Calculated properties

formula & space group & case & theory & remark & result & measured \\
\hline
ZnAuGe & F-43m, no. 216 & - & rev-vdW-DF2 & - & density of states within about 0.2 eV of the Fermi level 0.312 states/eV per atom; mean Fermi velocity 10.02 10⁵ m/s & - \\
TiZrSe3Te & P3m1, no. 156 & - & r2SCAN+rVV10 & - & density 5.512 g/cm³; mean distance to the nearest neighbour 2.655 Å; lattice constant a 3.729 Å; lattice constant c 12.60 Å; mean distance from the Ti site to its 6 nearest neighbours 2.673 Å & - \\
CuNiPtZr & Pmmm, no. 47 & - & DFT (PBEsol) & - & volume 14.3 Å³/atom & - \\
NaBeAs & P4/nmm & - & PET-OMat-S (machine-learned potential) & - & elastic constant C44 28.43 GPa; Poisson's ratio (Hill average) 0.220; longitudinal speed of sound in a polycrystal 4.986 km/s; transverse speed of sound in a polycrystal 2.986 km/s; elastic Debye temperature 378.3 K & - \\
CuO & P42/mmc & -2.4% uniaxial strain along [100] & hybrid DFT (HSE06) & without LO-TO splitting & highest zone-center phonon 526 cm-1 & unstrained CuO (monoclinic (tenorite), C2/c): highest zone-centre phonon 625 cm⁻¹ (powder, 300 K, Raman spectroscopy) \\
YMgCa2 & P4mm, no. 99 & - & PET-OMAD-S (machine-learned potential) & - & bulk modulus 25 GPa & - \\
magnesium orthogermanate & Fd-3m, no. 227 & +3.6% uniaxial strain parallel to [001] & DFT (r2SCAN) & - & lowest optical phonon at the zone centre (negative if imaginary) 193.6 cm⁻¹; mean lattice thermal conductivity at 300 K 27.19 W/(m K); lattice thermal conductivity across the c axis at 300 K 28.46 W/(m K); lattice thermal conductivity along the c axis at 300 K 24.66 W/(m K); mean lattice thermal conductivity at 300 K with a single isotope of each element 28.18 W/(m K) & - \\
SnRuCa & P4/nmm, no. 129 & - & DFT (PBEsol) & - & elastic constant C33 87.88 GPa; elastic constant C44 18.25 GPa; Drude plasma energy (mean over directions) 2.093 eV; Drude plasma energy (in the basal plane) 2.419 eV; Drude plasma energy (along c) 1.198 eV; resistivity times mean free path, ρλ (mean over directions) 39.25 10⁻¹⁶ Ω m² & - \\
Sn2SrBaS4 & P2/m, no. 10 & - & GW (G₀W₀@HSE06) & - & theoretical smallest direct gap 2.058 eV & - \\
ZnAgCu2 & Pm, no. 6 & - & BEEF-vdW & doubtful & mean Fermi velocity 9.856 10⁵ m/s & - \\
SnNiPdTi & F-43m, no. 216 & - & MACE-MPA-0 (machine-learned potential) & without LO-TO splitting & highest zone-center phonon 181 cm-1 & - \\
Al3YSc2N6 & P3m1, no. 156 & - & PET-MAD-S 1.6 (machine-learned potential) & without LO-TO splitting & highest zone-center phonon 752 cm-1 & - \\
hafnium ditelluride & P6_3mc, no. 186 & (0001) in-plane biaxial strain of -1% & r2SCAN+rVV10 & - & strain normal to the (0001) plane 0.544 % & - \\
wurtzite zinc telluride & - & under +3.38% shear between [1-100] and [11-20] & DFT (PBEsol) & - & energy relative to the unstrained cell 2.342 meV/atom; shear stress 0.795 GPa & - \\
Cd5SSe4 & R3m, no. 160 & - & DFT-LDA & - & bulk modulus 62 GPa & - \\
ZnCuTiMg & F-43m, no. 216 & at 10 gigapascals & DFT (PBEsol) & - & density of states within about 0.2 eV of the Fermi level 0.495 states/eV per atom; mean Fermi velocity 4.340 10⁵ m/s & - \\